Calculated properties

PBEsol run on nickel tungstate (NiWO4) (No. 13), at 2 GPa finished: volume = 10.3 Å³ per atom [experimental value: NiWO4 (P2/c) at ambient pressure: volume = 10.65 Å³/atom (diffraction)]
MACE-MPA-0 (machine-learned potential) run on NiTi7 (No. 139) finished: elastic constant C44 = 35.19 GPa, Poisson's ratio (Hill average) = 0.389, longitudinal speed of sound in a polycrystal = 5.417 km/s, transverse speed of sound in a polycrystal = 2.313 km/s, elastic Debye temperature = 309.0 K
HSE06+D3 run on C10H8N2 (No. 14) finished: shortest distance from N to its first shell of neighbours = 1.169 Å, longest distance from N to its first shell of neighbours = 1.169 Å
PBEsol run on YCaSe2 (No. 74) finished: volume = 23.8 Å³ per atom
r²SCAN run on NaRb2P (No. 194) finished: formation energy = -0.36 eV per atom
v2-sregTM run on Ga3Mn2 (No. 164), -1.2% biaxial strain parallel to (0001) finished: net magnetic moment = 0.71 μB per atom
r²SCAN run on ZnRhCl6 (R-3) (remark: doubtful: it includes the strain energy of another functional's geometry) finished: formation energy = -0.81 eV per atom
r²SCAN run on Al6InP2As5 (No. 44) (remark: doubtful) finished: mean electron effective mass = 0.37 electron masses
PBEsol run on ZrSr2O2S2 (No. 139) finished: computed band gap = 2.30 eV
PBEsol run on ZnSnCl6 (R-3) finished: computed band gap = 1.86 eV
HSE06 run on ZnCuAs (No. 186), -1.5% biaxial strain parallel to (11-20) (remark: doubtful) finished: computed band gap = 0.31 eV
HSE06 run on Bi2ScS4 (No. 166) (remark: doubtful: it includes the strain energy of another functional's geometry) finished: formation energy = -0.78 eV per atom
PBEsol run on Sn3Zn4SiP8 (No. 5), (001) biaxial strain, ε∥ = +2.4%, ε⊥ = 0 finished: mean electron effective mass = 0.08 electron masses
PBEsol run on CaSnC2O6 (R-3) finished: onset of strong absorption (10 per μm) = 3.549 eV, reflectance at 589 nm = 12.38 %, refractive index at 589 nm = 2.086, extinction coefficient at 589 nm = 0.000, refractive index at 193 nm = 2.202, extinction coefficient at 193 nm = 0.996
PBEsol+U run on FeCsO6I (No. 149), at 5 GPa (remark: doubtful) finished: volume = 15.7 Å³ per atom
HSE06+D3 run on SnIBr2 (No. 12), -3% biaxial strain parallel to (001) finished: volume = 44.6 Å³ per atom
MEAM (force field) run on Cu7Pd3 (No. 12), uniaxial strain ∥ [001]: -1.2% finished: volume = 12.1 Å³ per atom
PET-OMat-S (machine-learned potential) run on MgCdZnSe3 (P63mc), at 6 GPa finished: volume = 24.2 Å³ per atom
MACE-MPA-0 (machine-learned potential) run on FeTaScGe2 (No. 12) finished: bulk modulus = 160 GPa
rVV10 run on C16H4F6As2S2 (No. 2) finished: formation energy = -0.32 eV per atom
SevenNet-0 (machine-learned potential) run on SnAlNi (No. 107) finished: formation energy = -0.22 eV per atom
r²SCAN run on MnCdSe2 (No. 8), +0.8% biaxial strain parallel to (001) finished: computed band gap = 1.40 eV
evGW0@r²SCAN run on Mo4ZrHfO16 (No. 5), +1% biaxial strain parallel to (001) finished: computed band gap = 4.83 eV
LDA run on ReLi2S3 (No. 167) finished: density of states within about 0.4 eV of the Fermi level = 0.468 states/eV per atom
r²SCAN+D3(BJ) run on PtHfS4 (No. 12) finished: formation energy = -1.11 eV per atom
optPBE-vdW run on Al4Cu2NiRh (No. 74) (remark: doubtful: it includes the strain energy of another functional's geometry) finished: energy relative to the Amm2 order = 0.118 meV/atom
PET-OMat-S+D3(BJ) (machine-learned potential) run on In3Al2PSb4 (Cm) finished: elastic Debye temperature = 231.2 K
MS0 run on Al6CuNi2 (No. 71) finished: computed band gap = 0.00 eV
r²SCAN run on PbLiNaK2O4 (No. 8) (remark: doubtful) finished: hole mass (harmonic mean over directions) = 3.852 m_e
TM run on BiAuBaSe3 (No. 11) finished: computed band gap = 0.78 eV
HSE06@PBE run on cubic cesium lead chloride finished: computed smallest direct gap = 2.657 eV
r²SCAN+D3(BJ) run on CH3PbNO (Pnma) finished: mean electron effective mass = 0.89 electron masses